Simulation summary

zinc-blende GaSb in F-43m, -0.8% biaxial strain in the (001) plane by DFT (r2SCAN) (remark: without LO-TO splitting) → highest phonon wavenumber at q = 0 (without LO–TO splitting) 228 1/cm; vs experiment: unstrained GaSb (zinc blende, F-43m): highest zone-centre phonon 225.6 cm⁻¹ (Raman scattering)
NiIr₂HfGe₂ in P-4m2 by DFT-PBEsol → E_f -0.33 eV per atom
Fe₂HfYCGe₂ in Cm, P = 5 GPa by PET-OMat-S (machine-learned potential) → cell volume per atom 14.6 Å³/atom
ZrSn₃S₃Se₅ in P3m1 by HSEsol → theoretical energy band gap 1.22 eV
ScCuAl4Ge2 in R-3m, +2.4% shear strain between [0001] and [11-20] by HISS → theoretical energy band gap 0.00 eV
Mg₃Hg₂S₄Se in I-4m2 by DFT-PBEsol → E_f -0.87 eV per atom
Sn₂Ti₂S₅Se₃ in P3m1 by HSE06+D3 → theoretical energy band gap 0.73 eV
CO in Pnma, P = 0.5 GPa by HSE06+D3 → theoretical lowest direct bandgap 7.424 eV, median ħω of optical transitions 12.77 eV
ZnMgS₂ in P3m1 by hybrid DFT (HSE06) → electron effective mass 0.22 mₑ
NiCo₆Ge₂Si₂ in P3m1 by SevenNet-l3i5 (machine-learned potential) → E_f -0.30 eV per atom
Zn₂SiO₄ in I-42d, -1% uniaxial deformation along [001] by DFT-PBEsol → lowest ω_opt(Γ) (< 0 if imaginary) 102.7 1/cm, mean high-frequency relative permittivity 3.476, orientationally averaged refractive index in the long-wavelength limit 1.864, refractive index difference ne − no -0.029; vs experiment: unstrained Zn2SiO4 (willemite, R-3): refractive index 1.691 (at 589 nm), size of the birefringence 0.03 (at 589 nm)
VTiO₄ in Pmc2₁, (001)-plane biaxial strain: +1.5%, cell clamped out of plane by BLYP → electronic density of states near the Fermi level (within about 0.4 eV) 0.211 states/eV per atom, near-EF spin polarization 77.88 %, maximum atom-resolved spin moment 0.990 Bohr magnetons
Ga₄InP₂As₃ in Imm2 by DFT-PBEsol → orientationally averaged effective hole mass (harmonic average) 0.102 mₑ
Mg8SeTe7 in Fmm2, -0.75% biaxial strain in the (100) plane by DFT (r2SCAN) → theoretical lowest direct bandgap 2.946 eV
UZnGa in P63/mmc by TM → magnetic moment per atom 0.86 μ_B/atom
CV₂ in P-3m1 by AM05 → cell volume per atom 10.6 Å³/atom; vs experiment: CV2 (Pbcn): volume 10.99 Å³/atom (diffraction)